First-principles data

magnesium iron chromium oxide (MgFeCr<sub>4</sub>O<sub>8</sub>) (#44), H<sub>i</sub> (q = 0) center, 28-atom cell; TM; density of states N(E) averaged over approximately E<sub>F</sub> ± 0.4 eV 0.135 states/eV per atom; spin polarization P close to the Fermi level -95.73 %; M<sub>tot</sub> per cell 7 μB; largest on-site spin moment 3.326 μB
Sc<sub>8</sub>BiSb<sub>3</sub>S<sub>4</sub> (#42); PET-OMAD-S (machine-learned potential); G<sub>H</sub> 44.77 GPa; E<sub>Hill</sub> 112.0 GPa; maximum zone-centre phonon frequency ω<sub>max</sub> of the modelled cell 285.4 cm-1; Sc<sub>2</sub>SbS–Sc<sub>2</sub>BiS mixing energy (Pmmn endmembers as reference) 1.862 meV/atom; Poisson's ratio (Voigt–Reuss–Hill average) 0.251; longitudinal sound velocity v<sub>l</sub> (polycrystalline) 5.093 km/s
scandium iron silicide (ScFeSi) (#139), (1 0 0) facet, 5.8 Å film; DFT (PBEsol); density of states N(E) averaged over approximately E<sub>F</sub> ± 0.2 eV 0.990 states/eV per atom; spin polarization P close to the Fermi level -28.73 %; largest on-site spin moment 1.587 μB
zircon-type LuVO<sub>4</sub> (#141), Ta<sub>Lu</sub> center, 1 in 6; vdW-DF-cx (remark: doubtful: it includes the strain energy of another functional's geometry); ΔE<sub>sub</sub> 4.5 eV
MnP-type PtGe (1 1 0) surface (#62), 9.4 Å film; r2SCAN meta-GGA; E<sub>vac</sub> − E<sub>F</sub> 4.8 eV
zirconium silver sulfide (ZrAg<sub>3</sub>S<sub>4</sub>) (#215), V<sub>Ag</sub> (q = 0) center, 32-atom cell, from the pure elements; SevenNet-0 (machine-learned potential); formation energy E<sub>f</sub> 1.3 eV
intermetallic CaMgY<sub>2</sub> (1 1 0) surface (#123), 5.3 Å film; HSE06 hybrid DFT; density of states N(E) averaged over approximately E<sub>F</sub> ± 0.2 eV 0.695 states/eV per atom
cobalt magnesium aluminum silicide (Co<sub>6</sub>Mg<sub>3</sub>AlSi<sub>2</sub>) (#71); r2SCAN+rVV10; theoretical energy band gap 0.0 eV
intermetallic TiTaNb (#156), Ta<sub>Nb</sub> (q = 0) center, 27-atom cell; BEEF-vdW; density of states N(E) averaged over approximately E<sub>F</sub> ± 0.4 eV 1.478 states/eV per atom
TaMo4 (I4/mmm), Nb substituting for Mo (8-fold site), 1 in 20; HSEsol (remark: doubtful: the average over energy may be far from the value at the Fermi level itself, and can even change the other way); density of states N(E) averaged over approximately E<sub>F</sub> ± 0.4 eV 0.338 states/eV per atom
Y2RhZn6 (P-3m1); r2SCAN meta-GGA; mean atomic volume 17 A^3/atom
In<sub>3</sub>Ga<sub>5</sub>Al<sub>2</sub>P<sub>6</sub>As<sub>4</sub> (#5); r2SCAN meta-GGA; electron effective mass m* 0.12 m0
intermetallic LaNi<sub>3</sub>Cu<sub>2</sub> (#191), Mn<sub>Cu</sub> center, 1 in 12; DFT (PBEsol); ΔE<sub>sub</sub> 0.6 eV
CeCu2Si2 (I4/mmm), (100) surface, 6.0 Å film; HSE06 hybrid DFT; theoretical energy band gap 0.0 eV; vs experimental value: bulk CeCu2Si2 (I4/mmm): band gap = 0 eV (a metal, no gap)
GaAlAsSb (#160); r2SCAN meta-GGA; mean atomic volume 26 A^3/atom
intermetallic BaPb<sub>3</sub> (0001) surface (#166), 22.9 Å film; HSE06 hybrid DFT; theoretical energy band gap 0.0 eV; vs experimental value: bulk BaPb3 (R-3m): band gap = 0 eV (a metal, no gap)